Simulation summary

crystal, symmetry, case, theory, remark, result, expt.
Ga4Al3Sb3As4, Imm2, -, DFT-r2SCAN, -, density 4.783 g/cm³; mean distance to the nearest neighbour 2.527 Å; lattice constant a 4.164 Å; lattice constant b 4.166 Å; lattice constant c 41.02 Å; mean distance from the Sb site to its 4 nearest neighbours 2.620 Å, -
SnSi3Bi4S4, #1, -, rev-vdW-DF2, -, density 5.743 g/cm³; mean distance to the nearest neighbour 2.404 Å; lattice constant a 6.401 Å; lattice constant b 7.104 Å; lattice constant c 8.090 Å; mean distance from the Bi site to its 3 nearest neighbours 2.887 Å, -
Ir5Pt3Ni2, #8, "Cm ordered phase, 55% dissimilar pairs", DFT-r2SCAN, -, density 19.90 g/cm³; mean distance to the nearest neighbour 2.604 Å; lattice constant a 21.77 Å; lattice constant b 2.717 Å; lattice constant c 4.706 Å; β of the conventional cell 94.15 °, -
K3SeF, #221, -, DFT-r2SCAN, -, density 2.702 g/cm³; mean distance to the nearest neighbour 2.759 Å; lattice constant a 5.096 Å; mean distance from the Se site to its 12 nearest neighbours 3.603 Å, -
Cr3Si-type Nb3Al, -, uniaxial [001] strain of -0.5%, DFT-r2SCAN, -, density 7.283 g/cm³; mean distance to the nearest neighbour 2.649 Å; shortest distance from Al to its first shell of neighbours 2.897 Å; longest distance from Al to its first shell of neighbours 2.902 Å; mean transverse strain 0.273 %, "unstrained Nb3Al (A15, Pm-3n): density 7.3 g/cm³"
YTaN2, #156, "P3m1 ordered phase, 38% dissimilar pairs", DFT-r2SCAN, -, density 10.13 g/cm³; mean distance to the nearest neighbour 2.259 Å; lattice constant a 3.203 Å; lattice constant c 21.97 Å, -
CrGeO4, #113, -, DFT-r2SCAN, -, density 5.540 g/cm³; mean distance to the nearest neighbour 1.887 Å; lattice constant a 4.402 Å; lattice constant c 5.836 Å; mean distance from the Cr site to its 6 nearest neighbours 1.907 Å, -
Ta3Pb3C4Ge2, #25, -, DFT-PBEsol, -, density 9.620 g/cm³; mean distance to the nearest neighbour 2.259 Å; lattice constant a 3.549 Å; lattice constant b 3.653 Å; lattice constant c 18.08 Å; mean distance from the Ta site to its first shell of neighbours 2.250 Å, -
Au3B2, #74, -, DFT-r2SCAN, -, density 14.17 g/cm³; mean distance to the nearest neighbour 2.251 Å; lattice constant a 3.218 Å; lattice constant b 5.608 Å; lattice constant c 15.91 Å; mean distance from the Au site to its first shell of neighbours 2.310 Å, -
bct Sn, I4/mmm, -, DFT-r2SCAN, -, density 7.264 g/cm³; mean distance to the nearest neighbour 3.300 Å; lattice constant a 4.011 Å; lattice constant c 3.374 Å; mean distance from the Sn site to its 10 nearest neighbours 3.315 Å, "a = 3.182, c = 5.831 Å (diffraction); Sn (β (white), I41/amd): density 7.31 g/cm³ (293 K)"
FeZn2InN, #123, -, DFT-PBEsol, not the ground state, density 7.662 g/cm³; mean distance to the nearest neighbour 2.158 Å; lattice constant a 4.352 Å; lattice constant c 3.609 Å; mean distance from the Zn site to its 2 nearest neighbours 2.176 Å, -
Sn2Cd3SeTe4, #8, -, DFT-r2SCAN, -, density 5.335 g/cm³; mean distance to the nearest neighbour 2.809 Å; lattice constant a 15.91 Å; lattice constant b 4.516 Å; lattice constant c 11.47 Å; β of the conventional cell 118.4 °, -
Mg2Zn4SeTe5, #156, -, DFT-PBEsol, -, density 4.980 g/cm³; mean distance to the nearest neighbour 2.613 Å; lattice constant a 4.303 Å; mean distance from the Mg site to its 4 nearest neighbours 2.737 Å, -
GdSiO, #166, -, DFT-PBEsol, -, density 6.412 g/cm³; mean distance to the nearest neighbour 2.310 Å; lattice constant a 3.800 Å; lattice constant c 25.02 Å; mean distance from the Gd site to its 4 nearest neighbours 2.282 Å, -
AuLi2, #141, -, DFT-r2SCAN, -, density 7.701 g/cm³; mean distance to the nearest neighbour 2.668 Å; lattice constant a 3.881 Å; lattice constant c 24.15 Å; shortest distance from Au to another atom 2.701 Å, -
Pd6In2SnSb, #187, -, DFT-r2SCAN, -, density 9.750 g/cm³; mean distance to the nearest neighbour 2.677 Å; lattice constant a 4.424 Å; lattice constant c 11.14 Å; mean distance from the Pd site to its 11 nearest neighbours 2.857 Å, -